Compound; Symmetry; Method; Cell volume per atom [Å³/atom]; observed
CuCrO4; Cmcm; r2SCAN+U+rVV10; 11.5; -
GaInRb2Te4; I-42m; r2SCAN+rVV10; 34.8; -
ThCr4La11N20; C2; r2SCAN meta-GGA; 14.8; -
Mg2Sc6B8F; P3m1; GGA-PBEsol; 12.7; -
Ti2HfSr2KON5; P4/nmm; r2SCAN meta-GGA; 15.3; -
TcTa3ThY11O28; P1; r2SCAN meta-GGA; 13.4; -
W2B; Fddd; r2SCAN meta-GGA; 12.3; W2B (I4/mcm): volume = 12.26 Å³/atom (diffraction)
GaRu4Ge3; Im-3m; r2SCAN meta-GGA; 13.5; -
Zr7Ba2O16; P-31c; r2SCAN meta-GGA; 13.2; -
CdMgSr3As2Se2; P63mc; r2SCAN+rVV10; 27.6; -
AgGeH2SI3; Cc; HSE06 hybrid DFT; 32.5; -
Nb10Ra5O19; I4/mmm; r2SCAN meta-GGA; 14.3; -
KNa5C6O12; P-1; r2SCAN+rVV10; 11.9; -
Zr5SiBi3; P63/mcm; r2SCAN meta-GGA; 22.1; -
Mg2Au3TaO6; C2/m; HSE06 hybrid DFT; 13.0; -
BaSn2O5; Cmcm; HSE06 hybrid DFT; 14.6; -
Zr7Li2N10; C2/m; r2SCAN meta-GGA; 13.6; -
Co8Ir15Zn9; P-6m2; r2SCAN meta-GGA; 13.3; -
CsAg7Bi8F32; I4/mmm; r2SCAN0; 15.5; -
La2YThN4; P2/m; r2SCAN meta-GGA; 17.2; -
CrPdO4; Pmn21; r2SCAN meta-GGA; 9.9; -
GeTeO5; P21/c; r2SCAN meta-GGA; 10.4; -
BeCdTe2; P-4m2; r2SCAN+rVV10; 28.1; -
WTiN3; Cmcm; r2SCAN meta-GGA; 9.8; -
CuPTe2; C2/c; r2SCAN+rVV10; 26.4; -
Sc2V3O6; C2/m; HSE06 hybrid DFT; 10.9; -
Ni2CoSc2Si; C2/m; r2SCAN meta-GGA; 13.5; -
Ag2Ru2ZrSc2; I4/mmm; r2SCAN meta-GGA; 17.6; -
Bi2GaTiVO9; Cm; r2SCAN+rVV10; 12.2; -
Ir4LaCsSi4; P4/nmm; r2SCAN meta-GGA; 21.0; -
Mn4Cu7SrGe4PSe15; P1; r2SCAN meta-GGA; 23.1; -
Cs2MgTe2; Ibam; r2SCAN meta-GGA; 45.6; -